DFT results

Crystal, Space group, Case, Functional, Remark, Result, lab value
CuAlSi2O6, C2/c, -, r2SCAN, -, enthalpy of formation -2.62 eV/atom, -
AgSn2As3, Cc, -, HSE06, -, calculated bandgap 0.00 eV, -
rock salt ScSb, -, -, r2SCAN+rVV10, -, enthalpy of formation -1.13 eV/atom, "formation enthalpy = -224 kJ/mol (298 K, direct synthesis calorimetry)"
Ag3NbTe4, P-43m, -, r2SCAN+rVV10, -, enthalpy of formation -0.25 eV/atom, -
BaNi5Ge3, Cmcm, -, r2SCAN, -, rigidity modulus 55 GPa; Young's modulus 143 GPa, -
PtCa3Sr, "Cmmm, #65", -, r2SCAN, -, rigidity modulus 11 GPa; Young's modulus 29 GPa, -
MgAg2Zn, Fm-3m, (110) surface, RPBE, relaxed again to a volume 8% larger than its try's, DFT-RPBE adsorption energy E_ads of H 0.213 eV; ΔE_ads(CO) at the RPBE level -0.18 eV; RPBE adsorption energy of H relative to that of CO 0.39 eV, -
orthorhombic PbCaO3, -, -, r2SCAN, -, ε∞ (r2SCAN) 5.42, -